First-principles data

r2SCAN run on Cr3Si-type V3Ge finished: magnetic moment = 0.1 μB/atom
r2SCAN run on antifluorite Be2C finished: isotropic modulus of rigidity = 239 GPa, Young's modulus of a randomly oriented polycrystal = 515 GPa, Poisson coefficient ν in the isotropic approximation = 0.0787, elastic constant C11 = 599 GPa, elastic constant C12 = 6.2 GPa, elastic constant C13 = 6.2 GPa [experiment: Young's modulus = 313.81 GPa (293 K), Poisson's ratio = 0.1]
LDA run on Ni2Si in No. 62 finished: bulk modulus K = 235 GPa [experiment: bulk modulus = 147 GPa (orthorhombic Pbnm, x-ray diffraction)]
PBEsol+U run on rock-salt SmTe, 4f in valence finished: magnetic moment = 3.0 μB/atom
HSE06 run on chalcopyrite AgGaS2 in I-42d finished: isotropic modulus of rigidity = 22.6 GPa, Young's modulus of a randomly oriented polycrystal = 60.7 GPa, Poisson coefficient ν in the isotropic approximation = 0.344, elastic constant C11 = 87.2 GPa, elastic constant C12 = 54.6 GPa, elastic constant C13 = 55.3 GPa [experiment: shear modulus = 19 GPa, Young's modulus = 52 GPa, Poisson's ratio = 0.37, C11 = 87.9 GPa (tetragonal, single crystal, 298 K), C12 = 56 GPa (average of published measurements), C13 = 59.6 GPa (average of published measurements)]
optB88-vdW run on inverse spinel NiFe2O4 in No. 74 finished: bulk modulus K = 179 GPa [experiment: NiFe2O4 (spinel, Fd-3m): bulk modulus = 182 GPa]
optB86b-vdW run on Cr2GaC in P63/mmc finished: elastic constant C33 = 328 GPa, elastic constant C44 = 133 GPa, elastic constant C66 = 120 GPa
revPBE run on 1T-CrTe2 (remark: in its own antiferromagnetic order) finished: magnetic moment = 0.0 μB/atom [experiment: saturation moment per atom = 0.7 μB (magnetisation)]
r2SCAN run on AlB2-type TiB2 in P6/mmm finished: Young's modulus of a randomly oriented polycrystal = 595 GPa, elastic constant C11 = 675 GPa, elastic constant C12 = 66.2 GPa, elastic constant C13 = 105 GPa, elastic constant C33 = 463 GPa, elastic constant C44 = 265 GPa [experiment: Young's modulus = 540 GPa (ceramic, density 4.5 g/cm3), C11 = 671 GPa (hexagonal), C12 = 48.98 GPa (single crystal, 300 K), C13 = 95.25 GPa (single crystal, 300 K), C33 = 432 GPa (single crystal, dynamic resonance), C44 = 250 GPa (single crystal)]
PBE0 run on rock-salt NbC in No. 225 finished: bulk modulus K = 334 GPa [experiment: bulk modulus = 281 GPa (powder, synchrotron X-ray diffraction in a diamond anvil cell to 38 GPa)]
PBE0 run on Na2O in No. 225 finished: mean atomic volume = 14 Å³/atom [experiment: volume = 14.25 Å³/atom (diffraction)]
optB86b-vdW run on rock-salt MnO finished: spin moment per Mn atom = 4.02 μ_B [experiment: ordered moment = 4.79 μB (for Mn)]
r2SCANh run on KBiSe2 in No. 166 finished: mean atomic volume = 30 Å³/atom [experiment: volume = 30.22 Å³/atom (298 K, diffraction)]
r2SCAN+D3 run on Ba2GdInSe5 in Cmc21 finished: E_f = -1.9 eV/atom
r2SCAN0 run on PbFeO(BO3) in No. 62 finished: spin moment per Fe atom = 4.06 μ_B
PBEsol run on CsLu7Se11 in Cmce finished: E_f = -1.8 eV/atom